First-principles data

PBEsol gives orthorhombic BiMg₂PO₆ (Cmcm, No. 63) (remark: doubtful) a reciprocal of the direction-averaged inverse hole effective mass of 1.177 m_e.
LDA predicts that orthorhombic YSi₃ (Cmcm, No. 63) (pressure: 2 GPa) has a density of electronic states g(E) within roughly 0.2 eV on either side of the Fermi level of 0.308 states/eV per atom.
r2SCAN gives monoclinic AgScSe₂ (C2/m, No. 12) an effective mass of electrons of 0.84 m_e.
GW (G₀W₀@PBEsol) predicts that tetragonal XeF₄ (I4/m, No. 87) has a calculated energy band gap of 7.42 eV.
DSH gives trigonal GaBN₂ (P3m1, No. 156) a calculated energy band gap of 5.23 eV.
MACE-MPA-0 (machine-learned potential) gives orthorhombic Co₄Zr₃Ta (Pmmm, No. 47) an E_f of -0.23 eV/atom.
WC predicts that monoclinic Ag₂LiRbSe₂ (C2/m, No. 12) (remark: doubtful: it relaxed to a cell whose proportions differ from the given one's by over 8%) has an average volume per atom of 29.3 Å³/atom.
BLYP predicts that tetragonal AuPt₄Mn₅ (P4/mmm, No. 123) (without spin polarization) has a density of electronic states g(E) within roughly 0.4 eV on either side of the Fermi level of 1.777 states/eV per atom.
PBEsol gives tetragonal Ag₂CaSe₄ (I4₁/a, No. 88) a density of electronic states g(E) within roughly 0.4 eV on either side of the Fermi level of 0.307 states/eV per atom.
LDA gives Fe7Al (I4/mmm) (+3.6% biaxial strain in the (001) plane) an average volume per atom of 10.9 Å³/atom.
PBEsol predicts that tetragonal Ti₄NO (I4₁md, No. 109) (remark: without LO-TO splitting) has a maximum zone-center phonon frequency (no LO-TO splitting) of 625 cm⁻¹.
r2SCAN gives tetragonal Zn₄CoTi₅ (P4/mmm, No. 123) an average volume per atom of 14.7 Å³/atom.
r2SCAN predicts that monoclinic BiAlAg₂O₄ (P2/m, No. 10) (remark: doubtful) has a reciprocal of the direction-averaged inverse hole effective mass of 0.838 m_e.
PBEsol predicts that orthorhombic MoCuO₄ (Cmcm, No. 63) has an E_f of -1.45 eV/atom. Measurements on MoCuO4 (P-1) find a formation enthalpy of -225 kcal/mol (298 K).
HSE06+D3 predicts that In4Ga2Te3Se3 (P3m1) has a calculated energy band gap of 1.01 eV.
PBEsol+DMFT predicts that orthorhombic Ni₆CoFe (Cmcm, No. 63) (+1% biaxial strain parallel to (010)) has a maximum dynamically screened moment of a d shell in the paramagnetic state of 2.559 μ_B and a maximum instantaneous local moment of a d shell of 2.773 μ_B.
PBEsol gives trigonal Al₉Cu₄Rh₂ (P3̄m1, No. 164) a density of electronic states g(E) within roughly 0.4 eV on either side of the Fermi level of 0.212 states/eV per atom.
PET-OMat-S (machine-learned potential) gives rhombohedral VAg₃Sc₃Se₈ (R3̄m, No. 166) an average volume per atom of 23.1 Å³/atom.
PBEsol predicts that cubic Ir₂Ti (Fd3̄m, No. 227) has a minimum optical phonon frequency ω_min at the Γ point (imaginary modes negative) of -105.1 cm⁻¹.
rVV10 gives triclinic C₂₄H₂₀ClNO₂S₂ (P1̄, No. 2) an average volume per atom of 10.5 Å³/atom. Experimentally, C24H20ClNO2S2 (P-1) has a volume of 10.91 Å³/atom (150 K, diffraction).
MACE-MPA-0+D3(BJ) (machine-learned potential) gives orthorhombic HgAg₂GeS₂Se₂ (Fmm2, No. 42) a Voigt–Reuss–Hill shear modulus of 8.53 GPa, an E_Hill of 24.29 GPa, a Poisson's ratio (Voigt–Reuss–Hill average) of 0.425, a longitudinal wave speed c_L in a polycrystal of 3.296 km s⁻¹, a transverse wave speed c_T in a polycrystalline solid of 1.193 km s⁻¹ and a θ_D^el of 138.7 K.
r2SCAN gives monoclinic Pt₂CoGe₄ (C2/m, No. 12) an E_f of -0.29 eV/atom.
r²SCAN+rVV10 predicts that monoclinic Bi₂FeF₈ (C2/m, No. 12) (+0.5% biaxial strain parallel to (001)) has an average volume per atom of 14.4 Å³/atom.
HSE06 predicts that orthorhombic AlFe₁₄Si (Cmmm, No. 65) has a density of electronic states g(E) within roughly 0.4 eV on either side of the Fermi level of 0.403 states/eV per atom, a spin polarisation near the Fermi level of -43.91 % and a largest local spin magnetic moment μ_spin of 3.087 μ_B.